First-principles data

When monoclinic ordered In<sub>0.5</sub>Ga<sub>0.5</sub>AlO<sub>3</sub> (space group Cm, #8) (1:1 superlattice) is calculated with revPBE, the effective mass of electrons is 0.28 m0.
When hexagonal MoSiC<sub>2</sub> (space group P6<sub>3</sub>mc, #186) is calculated with PET-OMat-S (machine-learned potential), the bulk elastic modulus is 199 GPa.
We ran PET-MAD-S 1.6 (machine-learned potential) on monoclinic PtPdSe<sub>4</sub> (space group P2/m, #10) (remark: doubtful: it relaxed to a cell whose proportions differ from the given one's by over 8%) and found that its bulk elastic modulus is 29 GPa.
When a sheet of LuTlPI (two layers, parallel, Tl over Lu) is calculated with hybrid DFT (HSE06) (remark: doubtful: the run may have ended in a false, metastable or unconverged electronic or spin state), the calculated bandgap energy is 2.2 eV.
We ran DFT-PBEsol on ZnCNi3 (space group Pm-3m) and found that its ΔH<sub>f</sub> is -0.1 eV atom⁻¹.
When Y2AlGaN4 (space group P3m1) (1 + 1 superlattice) is calculated with DFT-PBEsol, the calculated bandgap energy is 1.2 eV.
We ran DFT-PBE on orthorhombic ordered ZrMo<sub>0.5</sub>W<sub>0.5</sub>Ge<sub>2</sub>Si<sub>2</sub> (space group Pmm2, #25) (1:1 superlattice) and found that its V/N is 16 Å3/atom.
We ran r2SCAN+D3(BJ) on a sheet of TaS2 and found that its length of lattice vector a is 3.372 Å, its ⟨d<sub>NN</sub>⟩ is 2.468 Å and its out-of-plane distance between the outermost atoms is 3.034 Å.
When tetragonal Ti<sub>2</sub>AgLi (space group P4mm, #99) is calculated with r2SCAN+D3(BJ), the V/N is 17 Å3/atom.
When a 2D form of MoSe<sub>2</sub> is calculated with PBE+D2 (remark: doubtful: it includes the strain energy of another functional's geometry), the ΔH<sub>f</sub> is -0.6 eV atom⁻¹.
We ran SevenNet-l3i5 (machine-learned potential) on ε-Ti2N (space group P42/mnm) and found that its ΔH<sub>f</sub> is -1.4 eV atom⁻¹. In experiments on it, the formation enthalpy is -397.4 kJ/mol (handbook value quoted as experimental).
When Ga2NAs (space group Pmn21) is calculated with DFT-PBEsol, the V/N is 16 Å3/atom.
When GaInO3 (space group Cm) is calculated with DFT-PBEsol, the crystallographic density D<sub>x</sub> is 6.445 g/cm3, the ⟨d<sub>NN</sub>⟩ is 1.955 Å, the length of lattice vector a is 12.20 Å, the b lattice parameter is 3.179 Å, the cell length c is 6.433 Å and the angle β between the conventional lattice vectors a and c is 106.1 °.
When a 2D form of PbSe (parallel-stacked bilayer, Pb on top of Se) is calculated with HSE06@PBE, the calculated bandgap energy is 1.1 eV.
When orthorhombic ZrTi<sub>2</sub>VSi<sub>2</sub>Ge<sub>2</sub> (space group Pmm2, #25) (1:1 superlattice) is calculated with PET-OMAD-S (machine-learned potential), the frequency of the highest optical mode at Γ in the computed cell is 394.7 1/cm.
We ran mBJ on AlSbO3 (space group Pm-3m) and found that its reciprocal of the direction-averaged inverse hole effective mass is 0.378 m0.
We ran SevenNet-l3i5 (machine-learned potential) on rhombohedral VTiC<sub>2</sub> (space group R-3m, #166) and found that its V/N is 10 Å3/atom.
We ran DFT-PBE on TiCo2Al (space group P4/mmm) and found that its V/N is 12 Å3/atom.
We ran PET-OMat-S+D3(BJ) (machine-learned potential) on FeSeS (space group P2/m) (1 + 1 superlattice) and found that its ΔH<sub>f</sub> is -0.6 eV atom⁻¹.
We ran optB88-vdW on a 2D form of WS<sub>2</sub> (2L, θ = 180°, S atop W) and found that its IP is 5.5 eV.
When a 2D form of ZrAsBr (2L, parallel orientation, As eclipsing As) is calculated with HSE06@PBE (remark: doubtful), the IP is 4.8 eV.
We ran EAM (force field) on face-centered cubic Au and found that its V/N is 17 Å3/atom. When it is measured, the volume is 16.96 Å³/atom (diffraction).
When vacancy-ordered double perovskite Cs<sub>2</sub>SnCl<sub>6</sub> is calculated with DFT-PBEsol, the effective mass of electrons is 0.55 m0.
We ran hybrid DFT (HSE06) on a 2D form of PtSSe (2L, θ = 180°, Se atop Se) and found that its calculated smallest direct gap is 1.839 eV.